Calculated properties

* GaAl<sub>2</sub>B<sub>3</sub>N<sub>6</sub> (Cm), [010] axis strained uniaxially by +0.75%: PBE+D3(BJ) volume 9 Å³/atom
* ZnCd<sub>3</sub>O<sub>4</sub> (P-43m), ε<sub>biax</sub> = +1% in the (001) plane: r²SCAN+rVV10 volume 15 Å³/atom
* wurtzite InP (P6<sub>3</sub>mc): GFN1-xTB (tight binding) volume 27 Å³/atom [experimental value: InP (F-43m): volume = 25.41 Å³/atom (diffraction)]
* LiAgB2Si2 (P-3m1): WC volume 13 Å³/atom
* ScBP<sub>2</sub> (P-3m1): PBEsol volume 15 Å³/atom
* Pb<sub>3</sub>Hg<sub>2</sub>Te<sub>5</sub> (C2/m), ε<sub>biax</sub> = +2.4% in the (100) plane: PBEsol volume 31 Å³/atom
* ZrO<sub>2</sub> (P3<sub>1</sub>21): PBE volume 26 Å³/atom [experimental value: ZrO2 (P21/c): volume = 11.88 Å³/atom (diffraction)]
* AgIn (P3m1), +1.6% biaxial strain in the (0001) plane: PBEsol volume 21 Å³/atom
* TiAl2 (Cmmm), +2.25% uniaxial strain along [001]: MEAM (force field) volume 17 Å³/atom [experimental value: unstrained TiAl2 (Cmmm): volume = 16.09 Å³/atom (diffraction)]
* NaCl-type CdS: PBE volume 21 Å³/atom [experimental value: CdS (F-43m): volume = 24.81 Å³/atom (diffraction)]
* SnSi<sub>3</sub>O<sub>8</sub> (C2): SevenNet-l3i5+D3(BJ) (machine-learned potential) volume 15 Å³/atom
* RhNiCu (I4mm), ε<sub>biax</sub> = -1% in the (001) plane: PET-OMat-S (machine-learned potential) volume 12 Å³/atom
* 3C-SiC (F-43m), 10 GPa: Vashishta (force field) volume 10 Å³/atom [experimental value: SiC (F-43m) at ambient pressure: volume = 10.35 Å³/atom (diffraction)]
* α-MoSi<sub>2</sub>, [001] axis strained uniaxially by -2.4%: PBE volume 13 Å³/atom [experimental value: unstrained MoSi2 (I4/mmm): volume = 13.42 Å³/atom (diffraction)]
* AuCoIn (P63/mmc): PBEsol volume 16 Å³/atom
* Mg6ZnS7 (R-3m): PBEsol volume 17 Å³/atom